{"compound": "CaNiN", "space_group": "P42/mmc", "system": "B substituting for N, 1 in 8", "method": "hybrid DFT (HSE06)", "ΔE_sub [eV]": 2.06}
{"compound": "Ga₄AlAs₅", "space_group": "Imm2", "method": "MACE-MPA-0 (machine-learned potential)", "arithmetic mean of the Voigt and Reuss shear moduli [GPa]": 33.74, "Young's modulus (Voigt–Reuss–Hill average) [GPa]": 86.91, "Poisson's ratio (Hill)": 0.288, "Vickers hardness predicted by an empirical model [GPa]": 5.094, "longitudinal sound velocity vl (polycrystalline) [km s⁻¹]": 4.863, "transverse acoustic velocity vT in polycrystalline form [km s⁻¹]": 2.653}
{"compound": "Na2MgC2O6", "space_group": "R-3", "system": "Ga substituting for C, 1 in 8", "method": "DFT (LDA)", "remark": "doubtful: it includes the strain energy of another functional's geometry", "ΔE_sub [eV]": 3.92}
{"compound": "CsRhS₂", "space_group": "C2/m", "method": "DFT-PBEsol", "remark": "doubtful", "average electron effective mass [m_e]": 0.36}
{"compound": "post-perovskite MgGeO3", "space_group": "Cmcm", "system": "(110) surface, 8.1 Å film", "method": "hybrid DFT (HSE06)", "calculated minimum vertical band gap [eV]": 3.787, "measured": "bulk MgGeO3 (Pbca): optical gap 5.68 eV (polycrystal, 295 K, diffuse reflectance)"}
{"compound": "(1 0 0) Cd₅SeTe₄ surface", "space_group": "Imm2", "system": "9.1-Å-thick slab", "method": "HISS", "IP [eV]": 6.15}
{"compound": "(1 0 0) Al₂BP₂As surface", "space_group": "I-4m2", "system": "9.1-Å-thick slab", "method": "DFT (LDA)", "calculated Eg [eV]": 0.00}
{"compound": "Pt₇Cu", "space_group": "Fm-3m", "method": "HISS", "density of states within about 0.4 eV of the Fermi energy [states/eV per atom]": 0.749}
{"compound": "Cr₅Te₆Se₂", "space_group": "C2/m", "system": "Co_Cr (next to 1 Cr, 1 Se and 5 Te), site fraction 1/10", "method": "PBEsol+DMFT", "largest screened d-shell local moment in the paramagnetic phase [μB]": 3.419, "maximum instantaneous local moment of a d shell [μB]": 3.639}
{"compound": "Mg4Au3Ga", "space_group": "P4/mmm", "method": "DFT (r2SCAN)", "lattice constant a [angstrom]": 3.304, "unit-cell parameter c [angstrom]": 13.01, "theoretical density [g/cm³]": 8.864, "average nearest-neighbor distance [angstrom]": 2.829, "separation of the closest pair of atoms [angstrom]": 2.809}
{"compound": "BaCo₂B₂", "space_group": "I4/mmm", "method": "hybrid DFT (HSE06)", "density of states within about 0.4 eV of the Fermi energy [states/eV per atom]": 0.233}
{"compound": "(1 1 0) Na₃BrI₂ surface", "space_group": "I4/mmm", "system": "6.3-Å-thick slab", "method": "BLYP", "remark": "doubtful: it includes the strain energy of another functional's geometry", "surface energy γ [J m⁻²]": 0.02}
{"compound": "Sc₄GaN₅", "space_group": "Immm", "method": "DFT (r2SCAN)", "mh* (harmonic average over directions) [m_e]": 0.422}
{"compound": "PtNi₂Cu₅", "space_group": "I4/mmm", "method": "DFT-PBEsol", "E_form [eV atom⁻¹]": -0.03}
{"compound": "wurtzite cadmium selenide", "system": "Re_Cd, site fraction 1/18", "method": "DFT-PBEsol", "calculated largest eigenvalue gap in the neighborhood of the Fermi level [eV]": 0.763, "calculated HOMO-LUMO energy gap ΔEHL [eV]": 0.000, "measured": "undoped CdSe (P63mc): band gap 1.7 eV (300 K)"}
{"compound": "MnFe₄Co₂Ni", "space_group": "I4/mmm", "method": "DFT (r2SCAN)", "density of states within about 0.4 eV of the Fermi energy [states/eV per atom]": 0.635, "spin polarization P close to the Fermi level [%]": -46.20, "max. atomic spin moment ms [μB]": 3.002}
{"compound": "TlGaSe₂ (thallium gallium diselenide)", "space_group": "I4/mcm", "system": "(1 0 0) surface plane, 8.0-Å-thick slab", "method": "MS1", "IP [eV]": 6.01}
{"compound": "RbAgAu2Se2", "space_group": "C2/m", "method": "hybrid DFT (HSE06)", "arithmetic mean of the Voigt and Reuss shear moduli [GPa]": 4.69, "Young's modulus (Voigt–Reuss–Hill average) [GPa]": 12.12, "RbAg₃Se₂–RbAu₃Se₂ mixing energy (P-3m1 endmembers as reference) [meV/atom]": -16.46, "Poisson's ratio (Hill)": 0.292, "longitudinal sound velocity vl (polycrystalline) [km s⁻¹]": 1.588, "transverse acoustic velocity vT in polycrystalline form [km s⁻¹]": 0.860}
{"compound": "ZrTiAs", "system": "(100) film, about 8 Å thick, with V for the outermost Ti", "method": "DFT (r2SCAN)", "remark": "doubtful", "net spin moment [μ_B/atom]": 0.43}
{"compound": "Cu3PS4", "space_group": "Pmn21", "system": "Cr substituting for Cu (site 1 of 2), 8.33% Cr", "method": "PBEsol+DMFT", "largest screened d-shell local moment in the paramagnetic phase [μB]": 4.677, "maximum instantaneous local moment of a d shell [μB]": 4.713}
{"compound": "MnVFe₁₆Pd₆", "space_group": "Fmmm", "method": "DFT (r2SCAN)", "remark": "doubtful: it includes the strain energy of another functional's geometry", "MnFe₈Pd₃–VFe₈Pd₃ mixing energy (Pmmm endmembers as reference) [meV/atom]": 17.92}
{"compound": "TlCdZrF7", "space_group": "Cmcm", "system": "neutral Tl-on-Zr antisite, 40-atom cell", "method": "r²SCAN+rVV10", "net magnetic moment of the simulation cell (spin only) [μB]": 1, "max. atomic spin moment ms [μB]": 0.200}
{"compound": "Hf₃CuZn₈", "space_group": "Cm", "system": "neutral Vac_Zn (site 4 of 4), supercell size: 36 atoms, reference: pure elements", "method": "PET-OMAD-S (machine-learned potential)", "formation energy E_f [eV]": 1.11}
{"compound": "V₂MoMn", "space_group": "Fm-3m", "system": "Zn_Mn, site fraction 1/8", "method": "AM05", "remark": "doubtful: it includes the strain energy of another functional's geometry", "ΔE_sub [eV]": 1.05}